{"formula": "RbAlTiO4", "sg": "Pna21", "xc": "an optimally tuned hybrid (PBE-based)", "tuned share of exact exchange at short range [%]": 28.5, "spread of the Wannier function that it's tuned on [Å²]": 1.16}
{"formula": "K2FeGeSi2O9", "sg": "P-1", "xc": "r²SCAN+U", "theoretical band gap [eV]": 0.66}
{"formula": "TaCo3", "sg": "P6_3/mmc", "xc": "r2SCAN", "shear modulus [GPa]": 106, "Young's modulus [GPa]": 272}
{"formula": "HfFe6Ge6", "sg": "Immm", "measured": "HfFe6Ge6 (P6/mmm): ordered moment 1.9 μB (for Fe, powder neutron diffraction at low temperature)", "xc": "r2SCAN", "largest atomic moment [μB]": 2.51, "magnetisation [T]": 0.00, "size of the spin polarisation at Fermi level [%]": 0.00, "lead of parallel spins over the best other order [meV per magnetic atom]": -11}
{"formula": "6H-SiC", "sg": "P63mc", "measured": "band gap 3.0 eV (6H, 300 K)", "xc": "HSE06", "theoretical band gap [eV]": 2.92}
{"formula": "Ba3GaN3", "sg": "C2/m", "xc": "r2SCAN", "magnetic moment [μB per atom]": 0.00}
{"formula": "Ba2TcO5", "sg": "Pnma", "xc": "r2SCAN", "formation energy [eV per atom]": -2.47}
{"formula": "Ta2Fe2Ru3", "sg": "I4/mmm", "xc": "r2SCAN", "volume [Å³ per atom]": 14.7}